Calculated properties

Crystal, Symmetry, System, Functional, Remark, Result, expt.
MoTaN2, P3m1, "substitutional P impurity at the N site (site 2 of 4), 1 of 16 replaced", DFT-PBEsol, -, "a-axis length 2.906 Å; lattice parameter c 11.53 Å; ⟨dNN⟩ (dopant site, 6-fold coordination) 2.321 Å; relative variation of the volume per atom 2.993 %", -
LaYO3, P3m1, "(11-20) surface, 7.6 Å film", DFT-PBEsol, -, electron affinity χ 1.3 eV, -
Bi2MnSe2Te2, P1, "substitutional S impurity at the Se site (next to 3 Bi), 1 of 8 replaced", DFT (LDA), -, total magnetic moment per cell 0.000 μB; maximum local spin moment 4.521 μB, -
ordered Mo0.5W0.5S2, Cm, "2D slab, 1L", HSE06@PBE, -, electron affinity χ 3.6 eV, -
Hf2CN, P-3m1, "neutral N on the C site, 36-atom cell, chemical potentials of the pure elements", PET-OMat-S (machine-learned potential), -, ΔEf -2.2 eV, -
2H-WSSe, P63mc, "2D slab, 1L", DFT-PBE, -, calculated minimum direct band gap 1.851 eV, "WSSe (alloy, P63/mmc): optical gap = 1.77 eV (1 layer, micro-photoluminescence peak)"
(001)-oriented WCoP surface, Pnma, film 10.0 angstroms in thickness, DFT (r2SCAN), -, electronic DOS in a window of about ±0.2 eV centered on the Fermi energy 0.572 states/eV per atom, -
ordered Zr0.5Ti0.5Se1.5S0.5, Amm2, -, DFT-PBE, -, electronic DOS in a window of about ±0.4 eV centered on the Fermi energy 0.244 states/eV per atom, -
In4TeSe2S, P3m1, -, PBE+D3(BJ), -, a-axis length 4.070 Å; lattice parameter c 16.81 Å, -
Ba3Al3Si2Ge, R32, -, revPBE+D3(BJ), doubtful: it includes the strain energy of another functional's geometry, "energy of mixing ΔE_mix (reference states: BaAlGe and BaAlSi, both in space group P-6m2) -0.552 meV/atom", -
Pb2Pd, I4/mcm, "neutral Pd-site vacancy, supercell size: 24 atoms", DFT (r2SCAN), -, electronic DOS in a window of about ±0.4 eV centered on the Fermi energy 0.452 states/eV per atom, -
(010)-oriented ordered Ga0.2Al0.8As surface, Cm, film 4.0 angstroms in thickness, DFT (r2SCAN), -, mean nearest-neighbor separation 2.384 Å; height difference between the highest and lowest nuclei in the film 2.470 Å; shortest interatomic distance d_min 2.382 Å, -
VHfO4, Pc, -, DFT-PBE, -, net magnetic moment μ 0.2 μB per atom, -
MoTiN2, P63/mmc, "substitutional In impurity at the Mo site, 1 of 8 replaced", r2SCAN+SOC, -, electronic DOS in a window of about ±0.4 eV centered on the Fermi energy 0.518 states/eV per atom, -
ilmenite-type zinc metagermanate, -, "substitutional Sb impurity at the Ge site, 1 of 8 replaced", DFT-PBE, -, calculated max. energy gap near EF 1.726 eV; calculated HOMO-LUMO energy gap ΔEHL 0.000 eV, -
Zr4Hf4C3N5, P1, "neutral Hf-site vacancy (site 4 of 4), supercell size: 32 atoms", DFT-PBEsol, -, electronic DOS in a window of about ±0.4 eV centered on the Fermi energy 0.217 states/eV per atom, -
spinel silicon nitride, -, -, hybrid DFT (HSE06), -, calculated max. energy gap near EF 4.663 eV; calculated HOMO-LUMO energy gap ΔEHL 4.663 eV, "band gap = 5.05 eV (γ, spinel)"
Cd3SeTe2, P63mc, "neutral Cd-site vacancy (next to 4 Te), supercell size: 36 atoms", DFT-PBE, "doubtful: the moment doesn't fit the electron count, so bands are partly filled on this k-mesh", total magnetic moment per cell 0.586 μB; maximum local spin moment 0.062 μB, -
MgGePb2N4, I-4, -, PBE+D3, -, electronic DOS in a window of about ±0.4 eV centered on the Fermi energy 0.211 states/eV per atom, -
(11-20)-oriented Al2GaPAs2 surface, P3m1, film 5.9 angstroms in thickness, PBE+D3(BJ), -, electron affinity χ 5.0 eV, -
zinc blende gallium antimonide, F-43m, -, SevenNet-0 (machine-learned potential), -, cell volume per atom 30 Å³ per atom, -
Ca2Pb3SnSb2, P-4m2, -, DFT-PBE, -, D_calc 7.556 g/cm^3; mean nearest-neighbor separation 3.422 Å; a-axis length 4.950 Å; lattice parameter c 9.543 Å; average distance between Sn and its 12 nearest neighbours 3.442 Å; average distance between Sb and its 12 nearest neighbours 3.459 Å, -
ThSbTe, P4/nmm, "substitutional Ba impurity at the Th site, 1 of 8 replaced", DFT (r2SCAN), -, substitution energy E_sub -0.9 eV, -
(110)-oriented Heusler SnNi2Li surface, -, film 4.2 angstroms in thickness, DFT-PBE, doubtful, electronic DOS in a window of about ±0.2 eV centered on the Fermi energy 0.471 states/eV per atom, -